Simulation summary

MoRh2Co in I4/mmm; DFT (PBEsol); elastic constant C12 226.1 GPa; elastic constant C13 202.2 GPa; elastic constant C33 441.5 GPa; elastic constant C44 173.1 GPa; largest spin moment on one atom 1.292 μB; Poisson's ratio (Hill average) 0.278
YFeCrSi2 in I-4m2, #119; DFT (PBEsol); elastic constant C12 130.4 GPa; elastic constant C13 101.7 GPa; elastic constant C33 216.7 GPa; elastic constant C44 87.94 GPa; Poisson's ratio (Hill average) 0.291; longitudinal speed of sound in a polycrystal 6.504 km/s
IrRhCoNi in R3m, #160; DFT (PBEsol); elastic constant C12 192.8 GPa; elastic constant C13 152.8 GPa; elastic constant C33 468.9 GPa; elastic constant C44 115.0 GPa; largest spin moment on one atom 1.681 μB; Poisson's ratio (Hill average) 0.281
CoPtNiAl in R3m, #160; DFT (PBEsol); elastic constant C12 142.0 GPa; elastic constant C13 123.0 GPa; elastic constant C33 365.9 GPa; elastic constant C44 79.56 GPa; largest spin moment on one atom 1.231 μB; Poisson's ratio (Hill average) 0.311
MnRh2Sb in I4/mmm; DFT (PBEsol); elastic constant C12 143.6 GPa; elastic constant C13 169.8 GPa; elastic constant C33 291.0 GPa; elastic constant C44 84.45 GPa; largest spin moment on one atom 3.664 μB; Poisson's ratio (Hill average) 0.329
manganese aluminate spinel; r2SCAN meta-GGA (remark: not the ground state; doubtful: two programs disagree under PBEsol); elastic constant C12 167.0 GPa; Poisson's ratio (Hill average) 0.317; longitudinal speed of sound in a polycrystal 8.699 km/s [measured: C12 = 164.8 GPa (single crystal, Brillouin scattering)]
IrCoCuAl in F-43m; DFT (PBEsol); elastic constant C12 194.6 GPa; elastic constant C44 144.3 GPa; largest spin moment on one atom 0.879 μB; Poisson's ratio (Hill average) 0.337
FeNiZn2 in P4/mmm; DFT (PBEsol); elastic constant C12 72.31 GPa; elastic constant C13 140.4 GPa; elastic constant C33 197.9 GPa; elastic constant C44 113.9 GPa; largest spin moment on one atom 2.338 μB; Poisson's ratio (Hill average) 0.311
TiVRhGa in F-43m, #216; DFT (PBEsol); elastic constant C12 138.4 GPa; elastic constant C44 116.3 GPa; largest spin moment on one atom 2.214 μB; Poisson's ratio (Hill average) 0.283; longitudinal speed of sound in a polycrystal 6.164 km/s; transverse speed of sound in a polycrystal 3.389 km/s
FeCoPt2 in I4/mmm; DFT (PBEsol); elastic constant C12 213.7 GPa; elastic constant C13 176.6 GPa; elastic constant C33 349.5 GPa; elastic constant C44 138.9 GPa; largest spin moment on one atom 3.005 μB; Poisson's ratio (Hill average) 0.290
MnCo3 in P-6m2; DFT (PBEsol) (remark: doubtful); elastic constant C12 181.3 GPa; elastic constant C13 113.7 GPa; elastic constant C33 483.0 GPa; elastic constant C44 127.5 GPa; largest spin moment on one atom 1.481 μB; Poisson's ratio (Hill average) 0.260 [measured: Co0.75Mn0.25 (alloy, Fm-3m): ordered moment = 0.6 μB (for Co, average moment)]
MnRuCoSn in F-43m, #216; r2SCAN meta-GGA; elastic constant C12 132.0 GPa; elastic constant C44 111.2 GPa; largest spin moment on one atom 3.562 μB; Poisson's ratio (Hill average) 0.287; longitudinal speed of sound in a polycrystal 5.362 km/s; transverse speed of sound in a polycrystal 2.928 km/s
FePd2Zn in P4/mmm, #123; DFT (PBEsol); elastic constant C12 98.02 GPa; elastic constant C13 153.1 GPa; elastic constant C33 232.8 GPa; elastic constant C44 106.6 GPa; largest spin moment on one atom 3.024 μB; Poisson's ratio (Hill average) 0.314
RuCoCu2 in P4/mmm, #123; DFT (PBEsol); elastic constant C12 188.4 GPa; elastic constant C13 175.9 GPa; elastic constant C33 249.9 GPa; elastic constant C44 115.9 GPa; largest spin moment on one atom 1.727 μB; Poisson's ratio (Hill average) 0.351
RhCo2Ni in P3m1, #156; DFT (PBEsol); elastic constant C12 180.4 GPa; elastic constant C13 141.9 GPa; elastic constant C33 443.5 GPa; elastic constant C44 89.99 GPa; largest spin moment on one atom 1.758 μB; Poisson's ratio (Hill average) 0.302
CoPt4Pd in P4/mmm, #123; DFT (PBEsol); elastic constant C12 146.9 GPa; elastic constant C13 211.5 GPa; elastic constant C33 331.8 GPa; elastic constant C44 101.6 GPa; Poisson's ratio (Hill average) 0.349; longitudinal speed of sound in a polycrystal 4.544 km/s
MnRhCoGa in F-43m, #216; r2SCAN meta-GGA; elastic constant C12 133.5 GPa; elastic constant C44 123.2 GPa; largest spin moment on one atom 3.502 μB; Poisson's ratio (Hill average) 0.277; longitudinal speed of sound in a polycrystal 5.566 km/s; transverse speed of sound in a polycrystal 3.091 km/s
Fe2Al in I4/mmm, #139; DFT (PBEsol) (remark: doubtful: it relaxed to a cell whose proportions differ from the given one's by over 8%); elastic constant C12 84.70 GPa; elastic constant C13 144.9 GPa; elastic constant C33 253.0 GPa; elastic constant C44 125.9 GPa; largest spin moment on one atom 1.843 μB; Poisson's ratio (Hill average) 0.266
MoFeRhNi in I-4m2, #119; DFT (PBEsol); elastic constant C12 216.9 GPa; elastic constant C13 201.2 GPa; elastic constant C33 415.6 GPa; elastic constant C44 148.6 GPa; largest spin moment on one atom 2.196 μB; Poisson's ratio (Hill average) 0.300
MnPtGe in P-6m2, #187; DFT (PBEsol); elastic constant C12 215.8 GPa; elastic constant C13 73.68 GPa; elastic constant C33 217.1 GPa; elastic constant C44 46.63 GPa; largest spin moment on one atom 3.534 μB; Poisson's ratio (Hill average) 0.390
FePd2Au in P4/mmm, #123; DFT (PBEsol); elastic constant C12 120.2 GPa; elastic constant C13 163.1 GPa; elastic constant C33 240.8 GPa; elastic constant C44 81.23 GPa; largest spin moment on one atom 3.075 μB; Poisson's ratio (Hill average) 0.355
MnAgAl2 in P4/mmm, #123; DFT (PBEsol); elastic constant C12 46.61 GPa; elastic constant C13 112.1 GPa; elastic constant C33 118.3 GPa; elastic constant C44 60.87 GPa; largest spin moment on one atom 1.954 μB; Poisson's ratio (Hill average) 0.326
TiFePt2 in I4/mmm, #139; DFT (PBEsol); elastic constant C12 200.2 GPa; elastic constant C13 163.1 GPa; elastic constant C33 373.1 GPa; elastic constant C44 141.6 GPa; largest spin moment on one atom 2.584 μB; Poisson's ratio (Hill average) 0.277
HfMnIrRh in F-43m, #216; DFT (PBEsol); elastic constant C12 188.1 GPa; elastic constant C44 110.9 GPa; largest spin moment on one atom 3.872 μB; Poisson's ratio (Hill average) 0.353; longitudinal speed of sound in a polycrystal 4.586 km/s; transverse speed of sound in a polycrystal 2.183 km/s